DFT results

crystal  space group  system  functional  remark  calculated smallest direct gap [eV]  observed
rutile-type silicon dioxide  -  -  MS2  -  6.074  optical gap = 8.75 eV (single crystal, 290 K, optical absorption threshold)
zinc-blende gallium(III) arsenide  -  -  HSE03  -  1.112  band gap = 1.43 eV (zincblende)
PbSnSe$_2$ (100)  P4/nmm  8.7 Å thick film  DFT-PBEsol  -  0.850  -
beta-TaNO  P21/c  (010) surface, 7.6 Å film  HSE06@PBE  -  1.802  bulk TaNO (P21/c): smallest direct gap = 2.67 eV (powder, optical)
In2CS  R3m  (11-20) surface, 11.5 Å film  WC  -  0.329  -
AlN (aluminum nitride)  F$\bar{4}$3m  (110) surface, 9.3 Å thick film  PBE0@PBE  -  4.831  AlN (F-43m): smallest direct gap = 5.93 eV (film, spectroscopic ellipsometry)
half-Heusler ScPdSb  F-43m  -  DFT-PBEsol  -  1.202  -
In3AlN4  P3m1  (11-20) surface, 6.9 Å film  DFT-PBEsol  -  0.766  -
rhombohedral tungsten disulphide  -  freestanding sheet, 1-layer slab  DFT-HSE06  -  2.416  bulk WS2 (3R, R3m): smallest direct gap = 2.06 eV (77 K, A exciton transition energy, exciton binding not added)
PbSnSeTe (11$\bar{2}$0)  R3m  8.9 Å thick film  HSE06@PBE  -  1.317  -
wurtzite boron phosphide (10$\bar{1}$0)  -  11.0 Å thick film  DFT-HSE06  -  2.374  BP (F-43m): smallest direct gap = 4.25 eV (film, photo- and electroreflectance)
zinc-blende ZnSe (110)  F$\bar{4}$3m  8.0 Å thick film  DFT-PBE  -  1.853  bulk ZnSe (F-43m): band gap = 2.58 eV (298 K, direct)
SrCa2F6  Immm  (110) surface, 6.5 Å film  HSE06@PBE  -  8.412  -
chalcopyrite Ga$_2$PAs (110)  I$\bar{4}$2d  5.9 Å thick film  DFT-PBEsol  -  0.512  GaP0.5As0.5 (alloy, F-43m): smallest direct gap = 2.04 eV (polycrystal, 1e+17 carriers per cm³, 300 K, electroreflectance)
YSc$_3$InN$_5$ (010)  Imm2  6.9 Å thick film  DFT-PBEsol  -  0.770  -
Janus PtSSe  -  freestanding sheet, 1-layer slab  DFT-r2SCAN  -  1.860  -
CsBiF$_6$ (cesium hexafluorobismuthate)  -  slab cut parallel to the (11$\bar{2}$0) plane, around 8 angstroms thick, outermost fluorine swapped out for chlorine  HSE06@PBE  -  3.825  -
MgIn$_2$HfO$_6$ (11$\bar{2}$0)  P$\bar{3}$m1  5.2 Å thick film  DFT-PBEsol  -  1.756  -
HfSeS  P3m1  sheet, 2 layers  PBE+D3(BJ)  -  1.557  -
In3PAs2  Imm2  (100) surface, 8.5 Å film  DFT-PBEsol  -  0.980  bulk In3PAs2 (alloy, F-43m): band gap = 0.7 eV (0 K, transmission edge and photoluminescence)
InGa$_5$P$_6$ (010)  Cm  11.7 Å thick film  DFT-r2SCAN  -  1.948  -
InSc$_2$BN$_4$ (010)  Cm  5.2 Å thick film  DFT-r2SCAN  doubtful: the cells may differ in a second way, such as a distortion that only some of them made, so their differences needn't come from the stated change  0.783  -
CeOS  P3m1  -  HSEsol  -  1.046  -
In$_2$GaAs$_2$Sb (010)  Imm2  13.1 Å thick film  DFT-PBE  -  0.426  -